Calculated properties

crystal	space group	system	theory	remark	result	expt.
monoclinic SnGe2SiO8	P2/m, no. 10	-1% equibiaxial strain in (001)	MACE-MPA-0 (machine-learned potential)	-	strain energy per atom 2.154 meV atom⁻¹; mean in-plane stress σ_∥ (positive = tensile) -3.447 GPa	-
low cristobalite (SiO2)	-	-	SCAN	-	calculated energy band gap 5.98 eV	SiO2 (amorphous, fused silica): band gap = 9.0 eV (298 K)
LaAlSi	I41md	-	DFT (LDA)	-	lattice constant a 4.244 angstrom; c-axis lattice parameter 14.55 angstrom; calculated density 4.918 g/cc; mean nearest-neighbor separation 2.687 angstrom; smallest first-neighbour distance of lanthanum 3.219 angstrom; maximum distance from La to its first-shell neighbors 3.238 angstrom	a = 4.308, c = 14.662 Å (body-centered tetragonal, LaPtGe-type, powder x-ray diffraction)
hexagonal CoAg	P6_3/mmc, no. 194	ferromagnetically ordered	DFT-PBEsol	-	enthalpy of formation 0.45 eV/atom	-
tetragonal GaSbP2	P-4m2, no. 115	-	PET-OMat-S (machine-learned potential)	without LO-TO splitting	ω_max(Γ) 296 1/cm	-
hexagonal Sr4Ca3Ni3	P6_3mc, no. 186	-	DFT-PBE	-	calculated E_CBM − E_VBM over the mesh k-points only (may exceed the true E_g, taken as 0 if below 0.1 eV) 0.00 eV	-
tetragonal Mg2CdZnO4	P4/mmm, no. 123	-	DFT-PBEsol	-	lattice constant a 4.394 angstrom; c-axis lattice parameter 4.395 angstrom; calculated density 5.681 g/cc; mean nearest-neighbor separation 2.197 angstrom	-
monoclinic Co2AgCu	P2/m, no. 10	-	PET-OMat-S (machine-learned potential)	without LO-TO splitting	ω_max(Γ) 271 1/cm	-
monoclinic Al6PAs5	Pm, no. 6	-3% equibiaxial strain in (001)	PET-OMat-S (machine-learned potential)	-	cell volume per atom 22.1 Å3/atom	-
CuAlAsI	-	atomically thin sheet, under an in-plane biaxial strain of +1.2%	DFT-PBE	-	D(E) averaged from about 0.2 eV below to about 0.2 eV above E_F 0.534 states/eV per atom; strain energy per atom 1.889 meV atom⁻¹; mean in-plane stress (σ_xx + σ_yy)/2 (negative in compression) 0.682 N/m	-
monoclinic Ta2WCN2	Pm, no. 6	-	DFT-r2SCAN	-	cell volume per atom 11.4 Å3/atom	-
monoclinic RuNiSi2	P2_1, no. 4	-0.8% equibiaxial strain in (100)	DFT-PBE	-	strain energy per atom 1.700 meV atom⁻¹; mean in-plane stress σ_∥ (positive = tensile) -2.785 GPa	-